Simulation summary

Calculations on a (100)-oriented surface of orthorhombic NiGe in Pnma (10.8 Å thick film) with r²SCAN yield a work function Φ of 4.76 eV. Calculations on a sheet of PtS2 in P-3m1 (1 layer) with HSE03 yield an E_vac − E_VBM of 6.97 eV. Calculations on the (101) surface of MoCo in P4/mmm (12.8 Å film) with GGA-PBEsol yield a work function Φ of 5.11 eV. With HSE06@PBE, we obtain for the neutral Si vacancy (V_Si) in sinoite (Si₂N₂O) (simulation box of 30 atoms) a calculated largest spacing between adjacent energy levels near the Fermi level of 4.139 eV, a calculated HOMO-LUMO energy gap ΔEHL of 1.484 eV, a net magnetic moment of the simulation cell (spin only) of 4 μ_B and a highest spin moment of any atom of 0.387 μ_B. With r²SCAN, we obtain for the neutral W vacancy (V_W) (next to 8 W) in tetragonal NbW₄ in I4/mmm (simulation box of 25 atoms) a DOS near EF (about ±0.4 eV) of 0.538 states/eV per atom. With GGA-PBEsol, we obtain for a (111)-oriented surface of face-centered cubic Ag (14.0 Å thick film) a DOS near EF (about ±0.2 eV) of 0.279 states/eV per atom. With PBE+D3(BJ), we obtain for a Bi dopant on a Mo site (Bi_Mo) (next to 2 S and 4 Se) in monoclinic MoSSe in Cm (substituted fraction x = 1/8) (remark: doubtful) a net magnetic moment of the simulation cell (spin only) of 0.252 μ_B and a highest spin moment of any atom of 0.048 μ_B. Calculations on orthorhombic Li₉BiSb₂ in Immm with HSE03 (remark: doubtful: it includes the strain energy of another functional's geometry) yield an enthalpy of mixing ΔH_mix from the Fm3̄m end members Li₃Sb and Li₃Bi of 1.616 meV atom⁻¹. With r²SCAN, we obtain for a (010)-oriented surface of monoclinic SnGeSb₂Te₅ in Cm (12.2 Å thick film) a conduction band minimum below the vacuum level of 3.98 eV. Calculations on a neutral As self-interstitial (Asᵢ) in cubic ordered AlSb₀.₇₅As₀.₂₅ in P4̄3m (simulation box of 32 atoms) with GGA-PBEsol yield a displacement d_max of the most displaced host atom of 1.290 Å. Calculations on a (010)-oriented surface of orthorhombic Ga₂AlAs₃ in Imm2 (6.0 Å thick film) with DFT-LDA yield a conduction band minimum below the vacuum level of 5.21 eV. Calculations on a sheet of B₃PN₂ with GGA-PBE yield an E_vac − E_VBM of 4.72 eV. Calculations on orthorhombic FeTeS in Pmn2₁ with GGA-PBEsol yield a calculated smallest valence-to-conduction band gap at the same k-point of 0.384 eV. With revPBE, we obtain for Hf3N4 in Fd-3m an average volume per atom of 13.5 Å3/atom. In experiments on Hf3N4 (I-43d), the volume is 10.75 Å³/atom (diffraction). Calculations on a (112̄0)-oriented surface of α-AlH₃ (8.8 Å thick film) with HSE yield an E_vac − E_VBM of 7.23 eV. With optB88-vdW, we obtain for a (100)-oriented surface of tetragonal Ga₂AlSbAs₂ in I4̄m2 (6.2 Å thick film) a conduction band minimum below the vacuum level of 4.85 eV. Calculations on a Zr dopant on a Hf site (Zr_Hf) in trigonal HfTi₂C₃ in P3̄m1 (substituted fraction x = 1/4) with TPSS (remark: doubtful: it includes the strain energy of another functional's geometry) yield an energy of substitution of 0.27 eV. With DFT-LDA, we obtain for orthorhombic ordered AlP₀.₂₅As₀.₇₅ in Pmm2 (remark: doubtful: it includes the strain energy of another functional's geometry) a formation energy from the elements of -0.49 eV per atom. Calculations on cubic MnCoSn₂ in Fm3̄m with MACE-MPA-0 (machine-learned potential) (remark: not the ground state; without LO-TO splitting) yield a highest optical phonon frequency at Γ of 135 1/cm. With r2SCAN+rVV10, we obtain for monoclinic ordered W₀.₇₅Mo₀.₂₅SeTe₀.₅S₀.₅ in Pm a direction-averaged hole mass mh (harmonic mean) of 0.883 m_e. Calculations on a P dopant on a C site (P_C) (site 1 of 2) in orthorhombic SiC in Cmc2₁ (+2% (112̄0) epitaxial strain, dopant fraction 1/16) with PBE+D3 (remark: doubtful: it includes the strain energy of another functional's geometry) yield an energy of substitution of 2.32 eV. With WC, we obtain for a (112̄0)-oriented surface of rhombohedral YAlO₃ in R3̄c (10.6 Å thick film) an E_vac − E_VBM of 6.47 eV. Calculations on triclinic TiSnGeSiO₈ in P1 with GGA-PBEsol yield an electron effective mass of 1.01 m_e. Calculations on a Ge dopant on a Sb site (Ge_Sb) in paraelectric SbSI in Pnma (substituted fraction x = 1/8) with r2SCAN+rVV10 (remark: doubtful: it includes the strain energy of another functional's geometry) yield an energy of substitution of 0.91 eV.